Computed values

* divanadium trioxide (space group R-3, #148): DFT (PBEsol) volume 9.7 Å³ per atom; vs measured: V2O3 (R-3c): volume = 9.88 Å³/atom (diffraction)
* HfNb2Mo8 (space group C2/m, #12): r2SCAN meta-GGA volume 16.4 Å³ per atom
* HfSeHI (space group R3m, #160): r²SCAN+D3(BJ) volume 20.5 Å³ per atom
* Hf2TiRu2NiGa2Al (space group Pm, #6): r2SCAN meta-GGA volume 15.6 Å³ per atom
* YScAl2N4 (space group R3m, #160): r2SCAN meta-GGA volume 10.6 Å³ per atom
* Pb5S3SeTe (space group Imm2, #44): r2SCAN meta-GGA volume 28.9 Å³ per atom
* FrRbK2Cl4 (space group P2/m, #10): HSE06 hybrid DFT volume 36.6 Å³ per atom
* CdZn3S3Te (space group Imm2, #44): Stillinger-Weber (force field) volume 23.3 Å³ per atom